Calculated properties

Calculations on the HfSnS4(110) surface in I41/a (6.6 Å thick layer) with PBE0@PBE yield a calculated band gap of 1.48 eV.
Calculations on the TiSnO4(100) surface in I-4m2 (7.6 Å thick layer) with HSE03 yield a calculated band gap of 4.17 eV.
With HSEsol, we obtain for the CdPdO2(110) surface in Pmna (3.5 Å thick layer) a calculated band gap of 1.91 eV.
With GGA-PBE, we obtain for CoNiSi2As2 in R3m a calculated band gap of 0.00 eV.
With r2SCAN meta-GGA, we obtain for the (110) surface of FeCoNi2 in Pmmm (6.0 Å film) a calculated band gap of 0.00 eV.
Calculations on the inverse Heusler Fe2NiSi(110) surface (7.9 Å thick layer) with GGA-PBEsol yield a calculated band gap of 0.00 eV.
When GeO2 (P42/mnm) is measured, the optical gap is 5.35 eV (rutile, direct-allowed transition). With HSE06@PBE, we obtain for rutile GeO2 in P42/mnm a calculated band gap of 3.32 eV.
With DFT-LDA, we obtain for the (11-20) surface of TiMoNH in R3m (8.9 Å film) a calculated band gap of 0.00 eV.
Calculations on the (11-20) surface of LiBaBi in P-6m2 (4.9 Å film) with GGA-PBEsol yield a calculated band gap of 0.00 eV.
Measurements on bulk PbBr2 (Pnma) find an optical gap of 3.93 eV (8 K, two-photon excitation spectroscopy). Calculations on a freestanding sheet of PbBr2 in P63mc (2L) with DFT-LDA yield a calculated band gap of 2.43 eV.
Experimentally, Si (Fd-3m) has a band gap of 1.11 eV (cubic). With GFN1-xTB (tight binding), we obtain for c-Si a calculated band gap of 0.59 eV.
With GGA-PBE, we obtain for In2Al2GaAs4Sb in Cm a calculated band gap of 0.15 eV.
With GGA-PBE, we obtain for NiCu2Al in F-43m a calculated band gap of 0.00 eV.
With GGA-PBEsol, we obtain for FeRu3 in P63/mmc a calculated band gap of 0.00 eV.
Experimentally, bulk SrSnO3 (orthorhombic, Pnma) has an optical gap of 3.88 eV (powder, UV-Vis reflectance). Calculations on the orthorhombic perovskite SrSnO3(001) surface in Pnma (5.8 Å thick layer) with GGA-PBE yield a calculated band gap of 1.90 eV.
As measured, WP2 (Cmc21) has a band gap of 0 eV (a metal, no gap). With optB88-vdW, we obtain for WP2 in C2/m a calculated band gap of 0.00 eV.
Calculations on the (311) surface of AuGe2 in Fm-3m (7.5 Å film) with DFT-LDA yield a calculated band gap of 0.00 eV.
Calculations on the Ba2TiO4(001) surface in I4/mmm (6.7 Å thick layer) with GGA-PBE yield a calculated band gap of 1.89 eV.
With GLLB-SC, we obtain for a freestanding sheet of WMoTe4 in Cm (3L) a calculated band gap of 1.28 eV.
As measured, TiCo (Pm-3m) has a band gap of 0 eV (a metal, no gap). With vdW-DF, we obtain for B2 TiCo in Pm-3m a calculated band gap of 0.00 eV.
With HSE03, we obtain for CaCrO4 in I41/amd a calculated band gap of 3.34 eV.
With optB88-vdW, we obtain for HfTaC2 in P4/mmm a calculated band gap of 0.00 eV.
With rev-vdW-DF2, we obtain for a freestanding sheet of WMoO6 in Pmn21 (1L nanosheet) a calculated band gap of 1.16 eV.
Calculations on the alpha-CdSO4(100) surface (9.9 Å thick layer) with r2SCAN+D4 yield a calculated band gap of 3.38 eV.
Calculations on a film with its surfaces parallel to the (110) planes of InAs (around 11 angstroms thick, outermost arsenic swapped out for phosphorus) with HSE06 hybrid DFT yield a calculated band gap of 1.31 eV.
With HSE06 hybrid DFT, we obtain for the TaNbBi2(010) surface in Imm2 (5.8 Å thick layer) (remark: doubtful: the step to a band edge, which was taken from another method's bands, may not hold here) a calculated band gap of 0.00 eV.
Calculations on a freestanding sheet of Bi2Sb2SeS3Te2 with HSE06@PBE yield a calculated band gap of 1.60 eV.
Calculations on the ZnSnN2(11-20) surface in P3m1 (6.8 Å thick layer) with HSE06 hybrid DFT yield a calculated band gap of 0.78 eV.
Calculations on the (11-20) surface of GeSiCSn in R3m (7.4 Å film) with GGA-PBEsol (remark: doubtful: the gap is so narrow that the bands may be crossed or inverted) yield a calculated band gap of 0.12 eV.
With HSE06@PBE, we obtain for MgZnGe4O10 in Amm2 a calculated band gap of 3.35 eV.
In the lab, HfTiO4 (orthorhombic, Pbcn) shows an optical gap of 3.42 eV (nanostructure, nanocrystalline sputtered film, allowed indirect transition, optical transmission). With HSE06 hybrid DFT, we obtain for HfTiO4 in I41/a a calculated band gap of 4.92 eV.
In experiments on bulk SiO2 (α-quartz, P3121), the band gap is 8.9 eV. Calculations on the alpha-cristobalite SiO2(001) surface in P41212 (5.2 Å thick layer) with HSE06 hybrid DFT yield a calculated band gap of 5.04 eV.